Computed values

1. LiScCuAl (space group No. 216): PBEsol volume 14.8 Å³ per atom
2. wurtzite gallium nitride (space group No. 186), +2.4% uniaxial strain parallel to [1-100]: Tersoff (force field) volume 11.5 Å³ per atom [expt.: unstrained GaN (P63mc): volume 11.52 Å³/atom (diffraction)]
3. Hf4CN3 (space group P-3m1): PBEsol resistivity at 300 K 18.8 μΩ cm
4. Ir4P4TeSe3 (space group No. 146): r2SCAN (remark: without LO-TO splitting) highest zone-center phonon frequency 419 cm⁻¹